Computed values

Within r2SCAN+rVV10, Ga4Te3Se [P3m1] (at 4.5 GPa) is found to have a theoretical smallest direct gap of 0.681 eV.
Cu3Au-type Ir3Ti was studied in r²SCAN, where its lowest optical phonon at the zone centre (negative if imaginary) equals 129.3 cm⁻¹.
ordered BaS0.2Se0.8 [No. 71] was studied in HSE (remark: doubtful), where its mean electron mass equals 0.42 electron masses.
Experimentally, Fe2O3 (R-3c) has a volume of 10.04 Å³/atom (diffraction). Within HSE03, iron(III) oxide [No. 167] is found to have a volume of 9 Å³ per atom.
Ca2SrN2 [No. 164] was studied in SevenNet-l3i5 (machine-learned potential), where its bulk modulus equals 64 GPa.
Within HSE, Al4Ga2PNAs4 [No. 8] (shear strain of +4.5% between the [001] and [010] directions) is found to have a lowest optical phonon at the zone centre (negative if imaginary) of 80.97 cm⁻¹.
CaNaP [No. 216] was studied in GGA-PBEsol, where its volume equals 25 Å³ per atom.
ZnCuSr2O4 [No. 123] (under biaxial strain of -1% in the (001) plane) was studied in r2SCAN+D4, where its volume equals 15 Å³ per atom.
Within DFT-LDA, CaZnC2N4 [R-3m] (1 + 1 superlattice) (remark: doubtful: it includes the strain energy of another functional's geometry) is found to have an energy of formation of -0.7 eV per atom.
Within r²SCAN, BeHgGeS4 [I-4] (on the lattice of BeHgGeSe4) (remark: without LO-TO splitting) is found to have a top optical phonon of 445 cm⁻¹.
When unstrained MgSe (zinc blende, F-43m) is measured, the band gap is 4.05 eV (300 K). Within GGA-PBEsol, wurtzite magnesium selenide (under biaxial strain of +1.2% in the (10-10) plane) is found to have a theoretical smallest direct gap of 2.492 eV.
Mn2Ge [No. 194] (under biaxial strain of +0.5% in the (0001) plane) was studied in PBEsol+DMFT, where its largest lasting moment of a d shell in the paramagnet equals 3.281 μB and its largest instantaneous moment of a d shell equals 3.493 μB.
Within GGA-PBEsol, NiCoLaAs2 [No. 119] (-2% axial strain in the [001] direction) is found to have a lattice constant a of 4.087 Å, a lattice constant c of 9.897 Å, a density of 8.162 g/cm³, a mean distance to the nearest neighbour of 2.504 Å, a shortest distance from La to its first shell of neighbours of 3.189 Å and a longest distance from La to its first shell of neighbours of 3.209 Å.
Within GGA-PBEsol, Al2GaB2N5 [No. 160] is found to have a mean electron mass of 0.41 electron masses.
barium fluorosilicate [No. 225] (under biaxial strain of +3% in the (001) plane) was studied in DFT-LDA, where its theoretical smallest direct gap equals 6.468 eV.
Y2Mn2IrRuGe4 [C222] was studied in HSE, where its net moment equals 0.7 μB per atom.
Experimentally, unstrained LuCu2 (Imma) has a band gap of 0 eV (a metal, no gap). Within WC, LuCu2 [Fd-3m] (on the lattice of LuIr2) is found to have a theoretical band gap of 0.0 eV.
Bi2Mg2BaO8 [No. 148] was studied in r²SCAN, where its mean electron mass equals 0.37 electron masses.
Within r²SCAN, Ti4GaO2S [P-6m2] is found to have a density of 5.445 g/cm³, a mean distance to the nearest neighbour of 2.265 Å, a lattice constant a of 2.985 Å, a lattice constant c of 12.85 Å and a mean distance from the O site to its 6 nearest neighbours of 2.167 Å.
Within PBEsol+SOC, NiCo2Ru2 [No. 10] (under biaxial strain of -3% in the (001) plane) is found to have a net moment of 0.7 μB per atom.
Within r2SCAN+SOC, TiZrC [No. 12] is found to have a theoretical band gap of 0.0 eV.
Within r2SCAN-L, ordered In0.5Al0.5N [No. 166] is found to have a volume of 10 Å³ per atom.
titanium diselenide [No. 186] (under biaxial strain of -0.8% in the (0001) plane) was studied in HSE06+D3(BJ) (remark: without LO-TO splitting), where its top optical phonon equals 358 cm⁻¹.
KH2I [Pmmn] was studied in optB88-vdW, where its lowest optical phonon at the zone centre (negative if imaginary) equals -173.8 cm⁻¹.